ordered In0.75Ga0.25Sb [Pmm2, no. 25]
functional: r²SCAN
volume: 33.5 Å³/atom

Lu2RhNi [P4/mmm]
functional: MS-PBEl
volume: 18.2 Å³/atom

Ni3Ge [P63/mmc, no. 194]
functional: HSE06
volume: 11.0 Å³/atom

Cu2HgSiSeTe3 [Cm], -1.2% uniaxial strain along [100]
functional: HSE06
volume: 26.6 Å³/atom

Y4AuZn [P4/mmm, no. 123]
functional: WC
volume: 25.0 Å³/atom

RuSn2 [I4/mcm], -1% biaxial strain in the (110) plane
functional: optB88-vdW
volume: 20.7 Å³/atom
measured: unstrained RuSn2 (I4/mcm): volume 19.37 Å³/atom (diffraction)

Ta6BSi2 [P-62m]
functional: PBEsol
volume: 15.1 Å³/atom

Ta5Ge [Cmmm, no. 65]
functional: HSE06
volume: 17.5 Å³/atom

Mg3Au2Ag3 [P-62m, no. 189]
functional: SevenNet-0 (machine-learned potential)
volume: 19.0 Å³/atom

Ga3Al2As2Sb3 [R3m, no. 160]
functional: r²SCAN
volume: 26.4 Å³/atom

Mg3ZnSeTe3 [Cm, no. 8]
functional: r²SCAN
volume: 30.6 Å³/atom

ScSnO2 [C2/m, no. 12]
functional: PBEsol
volume: 14.7 Å³/atom

SrPb5Te6 [C2/m, no. 12]
functional: r²SCAN+SOC
volume: 35.4 Å³/atom

TiNiCuAl [F-43m], at 8 GPa
functional: SCAN
volume: 12.2 Å³/atom

LiPbN [P63mc]
functional: mBEEF
volume: 16.9 Å³/atom

Pd3Si2 [R-3m, no. 166]
functional: SevenNet-l3i5 (machine-learned potential)
volume: 14.8 Å³/atom

TiAl3 [Pmmm, no. 47]
functional: SG4
volume: 16.0 Å³/atom

Rb4IBr3F4 [Amm2, no. 38]
functional: HISS
volume: 28.0 Å³/atom

MgCdZn2O4 [Cmmm]
functional: r²SCAN
volume: 10.5 Å³/atom

Si3GeSn2 [Imm2, no. 44]
functional: r²SCAN
volume: 25.1 Å³/atom

V2CoSi2 [Immm]
functional: PBEsol
volume: 12.3 Å³/atom

Ir2AuZn3 [Cmmm, no. 65]
functional: r²SCAN
volume: 14.1 Å³/atom

LuCuSi [P63mc], +2% biaxial strain in the (0001) plane
functional: HSE06
volume: 17.8 Å³/atom
measured: unstrained LuCuSi (P63/mmc): volume 17.33 Å³/atom (diffraction)

In2Ga2Se3Te [Cm, no. 8], (100)-plane biaxial strain: -1%
functional: r²SCAN+D3(BJ)
volume: 28.1 Å³/atom